Simulation summary

Formula, Space group, Case, Functional, Remark, Result, observed
InBPSb, Pmm2, -, DFT (LDA), -, density of states within about 0.2 eV of the Fermi level 0.425 states/eV per atom; mean Fermi velocity 7.040 10⁵ m/s, -
monoclinic Co₃PdGeSi₃, Pm, at the lattice parameters of Pt₃PdGeSi₃, DFT-PBE, -, density of states within about 0.2 eV of the Fermi level 0.499 states/eV per atom, -
rhombohedral Zn₃CSe, R32, -, rev-vdW-DF2, -, volume 16.8 Å³ per atom, -
hexagonal LiFeN, P6₃mc, -, vdW-DF-C09, -, lowest optical phonon at the zone centre (negative if imaginary) 56.65 cm⁻¹, -
BaSr3Si4N8, Cm, -, HSE06@PBE, -, theoretical smallest direct gap 4.126 eV, -
tetragonal mercury(II) bromide, P4₂/nmc, -, HSE06@PBE, -, theoretical band gap 2.36 eV, HgBr2 (Cmc21): band gap = 3.6 eV (diffuse reflectance)
orthorhombic rhodium ditelluride, Pnnm, -0.5% uniaxial deformation along [010], PET-OMat-S (machine-learned potential), -, "energy relative to the unstrained cell 0.171 meV/atom; uniaxial stress, positive in tension -0.452 GPa", -
monoclinic Y₂Sc₃N₅, C2/m, (100) plane strained biaxially by +3%, PET-MAD-S 1.6+D3(BJ) (machine-learned potential), -, "energy relative to the unstrained cell 26.50 meV/atom; mean in-plane stress, positive in tension 10.69 GPa", -
orthorhombic niobium(V) oxide, Pmmn, (010) plane strained biaxially by -3%, HSE06@PBE, -, theoretical smallest direct gap 4.473 eV, "unstrained Nb2O5 (orthorhombic, Pbam): band gap = 3.5 eV"
hexagonal Ge₃Si₃N₈, P6̄, (112̄0) plane strained biaxially by +0.8%, DFT-PBE, -, strain normal to the (11-20) plane -0.629 %, -
orthorhombic Li₂Ba₂PAs, Pmm2, -, PET-MAD-S 1.6 (machine-learned potential), -, lowest optical phonon at the zone centre (negative if imaginary) 62.07 cm⁻¹, -
tetragonal Ti₂SiV, P4/mmm, -, DFT-PBEsol, -, density 5.105 g/cm³; mean distance to the nearest neighbour 2.658 Å; lattice constant a 4.099 Å; lattice constant c 3.384 Å; mean distance from the V site to its 12 nearest neighbours 2.738 Å, -
orthorhombic distrontium silicide, -, (010) plane strained biaxially by +0.75%, DFT-PBE, -, lattice constant a 8.191 Å; lattice constant b 5.123 Å; lattice constant c 9.682 Å; density 3.324 g/cm³; mean distance to the nearest neighbour 3.230 Å; shortest distance from Si to its first shell of neighbours 3.202 Å, "Sr2Si (Pnma): a = 8.11, b = 5.15, c = 9.54 Å (diffraction, on the paper's own axes)"
MgC₁₂, -, isolated sheet, DFT-PBE, -, density of states within about 0.2 eV of the Fermi level 0.069 states/eV per atom, -
theta-tantalum mononitride, -, -, DFT (r2SCAN), -, density of states within about 0.2 eV of the Fermi level 0.027 states/eV per atom, -
cubic NaIn₃, Pm3̄m, -, DFT-PBEsol, -, formation energy -0.10 eV per atom, -
monoclinic GaAl₂PAs₂, Cm, -, PET-OMat-S (machine-learned potential), -, elastic Debye temperature 391.1 K, -
rhombohedral TiTaCo₈Cu₂, R3m, "ε = -3% along [0001], all other strain components zero", EAM (force field), -, "energy relative to the unstrained cell 9.749 meV/atom; uniaxial stress, positive in tension -8.599 GPa", -
γ-GaSe, R3m, "+2% biaxial strain in the (0001) plane, other dimensions held", SevenNet-0+D3(BJ) (machine-learned potential), -, lowest optical phonon at the zone centre (negative if imaginary) 42.70 cm⁻¹, -
monoclinic ZrPtP₂Cl₂, Pm, -, PBE+D3(BJ), without LO-TO splitting, highest zone-center phonon frequency 350 cm⁻¹, -
B20 CoGe, P213, -, DFT (LDA), -, density 9.429 g/cm³; mean distance to the nearest neighbour 2.340 Å; lattice constant a 4.525 Å; shortest distance from Co to another atom 2.340 Å, "a = 4.639 Å (cubic B20 (FeSi type), 300 K, powder x-ray diffraction); CoGe (Ni3Sn4 type, C2/m): density = 8.24 g/cm³ (pycnometric)"
alpha-magnesium dichloride, -, (0001) plane strained biaxially by +1%, GW (G0W0 from PBE), -, theoretical band gap 7.99 eV, unstrained MgCl2 (R-3m): band gap = 9.2 eV
trigonal Mg₂Cd₄Se₃Te₃, P3m1, -, DFT-PBEsol, -, volume 30.7 Å³ per atom, -
trigonal Zr₂HfC₃, P3̄m1, at the lattice parameters of Zr₂TiC₃, DFT (LDA), -, theoretical band gap 0.00 eV, -